Computed values

A neutral Rh vacancy in Rh2ZnIn5 (P42/m) (32-atom cell) was studied in DFT-HSE06, where its density of states N(E) averaged over approximately EF ± 0.4 eV equals 0.229 states/eV per atom. A Zr_Ti center in In3PdIrTi3 (P-6) (1 of 9 replaced) was studied in DFT-HSE06, where its substitution energy equals -0.4 eV. The (101) surface of Sr2Cu6As5 (I4/mmm) (12.4 Å film) was studied in DFT-PBEsol (remark: doubtful: the cells may differ in a second way, such as a distortion that only some of them made, so their differences needn't come from the stated change), where its surface energy γ equals 0.8 J/m2. Within DFT-HSE06, a V_Zn⁰ center in TiZnN2 (I-42d) (40 atoms per supercell) is found to have a calculated largest eigenvalue gap in the neighborhood of the Fermi level of 1.974 eV, a calculated gap between the highest occupied and lowest unoccupied levels of 0.000 eV, a total magnetization of the cell of 2 Bohr magnetons and a maximum atom-resolved spin moment of 0.341 Bohr magnetons. Within DFT-r2SCAN, Al5Sc4Mg (101) (P4/mmm) (slab thickness = 9.3 Å) is found to have a density of states N(E) averaged over approximately EF ± 0.2 eV of 0.767 states/eV per atom. Within DFT-PBEsol, ceria (CeO2) is found to have a calculated smallest direct gap of 2.075 eV. In experiments on it, the smallest direct gap is 3.27 eV (cubic fluorite, powder, UV-vis absorption). Within DFT-PBEsol, an O_i⁰ center in AlMoSr2O6 (Fm-3m) (40 atoms per supercell) is found to have a density of states N(E) averaged over approximately EF ± 0.4 eV of 0.280 states/eV per atom, a spin polarisation of the electronic states near the Fermi level of 30.76 %, a total magnetization of the cell of 1.636 Bohr magnetons and a maximum atom-resolved spin moment of 0.344 Bohr magnetons. BiSn2In4Co4Sb (Pm) was studied in PET-OMat-S (machine-learned potential), where its formation enthalpy equals 0.0 eV atom⁻¹. A V_Hf⁰ center (14-fold site) in Ga2RuHf6 (P-62m) (27 atoms per supercell) was studied in DFT-r2SCAN (remark: doubtful: the result may have an error that comes from the set-up or the analysis), where its average outward displacement of the defect's nearest neighbors equals -0.262 angstrom. Within BEEF-vdW, Al2ZnLaSi (I4mm) is found to have a density of states N(E) averaged over approximately EF ± 0.4 eV of 0.465 states/eV per atom. Mo2V2S7Te (P3m1) was studied in rVV10, where its density of states N(E) averaged over approximately EF ± 0.4 eV equals 0.335 states/eV per atom, its spin polarisation of the electronic states near the Fermi level equals -28.95 % and its maximum atom-resolved spin moment equals 0.805 Bohr magnetons. Within DFT (LDA), a Pb_Pt center in fluorite-type Sn2Pt (1 of 8 replaced) (remark: doubtful: it includes the strain energy of another functional's geometry) is found to have a substitution energy of 3.2 eV. Within GAM, AgSr4 (Fdd2) is found to have a density of states N(E) averaged over approximately EF ± 0.2 eV of 1.039 states/eV per atom. PtTa8 (Fmmm) was studied in DFT-PBEsol, where its density of states N(E) averaged over approximately EF ± 0.2 eV equals 0.860 states/eV per atom, its G_Hill equals 72.80 GPa, its E_Hill equals 196.8 GPa, its VRH Poisson's ratio equals 0.352, its polycrystalline longitudinal sound velocity equals 4.256 km s⁻¹ and its polycrystalline shear wave velocity equals 2.035 km s⁻¹. A Hf_Pt center in pyrite-type PtN2 (1 of 8 replaced) was studied in DFT-HSE06, where its calculated largest eigenvalue gap in the neighborhood of the Fermi level equals 1.682 eV and its calculated gap between the highest occupied and lowest unoccupied levels equals 1.682 eV. Ca substituting for Y in YB4 (P4/mbm) (1 in 8) was studied in optB88-vdW, where its density of states N(E) averaged over approximately EF ± 0.4 eV equals 0.124 states/eV per atom.